Q: What does SCAN give for chromium(II) iodide in P2_1, monoclinic (+1.5% (010) biaxial strain)?
A: The largest single-site spin moment (m_max) is 3.805 μ_B.
In the lab, unstrained CrI2 (Cmc21) shows an ordered moment of 2.95 μB (for Cr, 8 K, time-of-flight neutron powder diffraction).

Q: What does hybrid DFT (HSE06) give for Cr2OSI2 in Pmm2, orthorhombic?
A: The largest single-site spin moment (m_max) is 3.094 μ_B.

Q: What does DFT-PBE give for Zr9Fe2P4 in P4/mbm?
A: The largest single-site spin moment (m_max) is 0.000 μ_B.

Task: estimate the DFT-PBE result for NiAs2O4 in P4_2/mbc, tetragonal.
Answer: largest single-site spin moment (m_max) 1.559 μ_B

Q: What does DFT (r2SCAN) give for SrNiMn3O8 in R-3m, rhombohedral?
A: The largest single-site spin moment (m_max) is 2.960 μ_B.

Q: What does DFT-PBEsol give for CdMnSe2 in Cm, monoclinic (-0.8% (010) biaxial strain)?
A: The largest single-site spin moment (m_max) is 4.132 μ_B, the E_strained − E_unstrained is 0.674 meV/atom and the mean in-plane stress σ_∥ (positive = tensile) is -0.491 GPa.

Q: What does DFT (r2SCAN) give for ordered MnSe0.5Te0.5 in P2/m, monoclinic (+3% [001] uniaxial strain)?
A: The largest single-site spin moment (m_max) is 4.398 μ_B, the E_strained − E_unstrained is 5.923 meV/atom and the uniaxial stress (tension positive) is 2.648 GPa.

Task: estimate the PBE+U result for LiCr3Zn2O8 in R-3m, rhombohedral.
Answer: largest single-site spin moment (m_max) 2.570 μ_B

Task: estimate the DFT (r2SCAN) result for Ba2SrMn3O7 in Pmmm, orthorhombic.
Answer: largest single-site spin moment (m_max) 3.970 μ_B

Task: estimate the DFT-PBE result for CaCoP in I4_1md, tetragonal.
Answer: largest single-site spin moment (m_max) 0.410 μ_B

Q: What does PBE+U give for MgCr2Si2O8 in P-3c1, trigonal?
A: The largest single-site spin moment (m_max) is 2.890 μ_B.

Q: What does HSEsol give for Nb2TiVSe8 in C2/m (+1.5% biaxial strain in the (001) plane)?
A: The largest single-site spin moment (m_max) is 2.073 μ_B.

Q: What does PBE+U give for V5Ag7O12 in C2, monoclinic?
A: The largest single-site spin moment (m_max) is 1.930 μ_B.

Task: estimate the DFT (r2SCAN) result for HgV2P4O14 in P-1, triclinic (-3% biaxial (010) strain at constant perpendicular cell length).
Answer: largest single-site spin moment (m_max) 1.824 μ_B

Task: estimate the DFT (LDA) result for Cd2MnSeTe2 in Imm2, orthorhombic.
Answer: largest single-site spin moment (m_max) 4.681 μ_B

Task: estimate the DFT (LDA) result for V3S4Se2 in P-3m1, trigonal (+0.5% [11-20] uniaxial strain).
Answer: largest single-site spin moment (m_max) 0.012 μ_B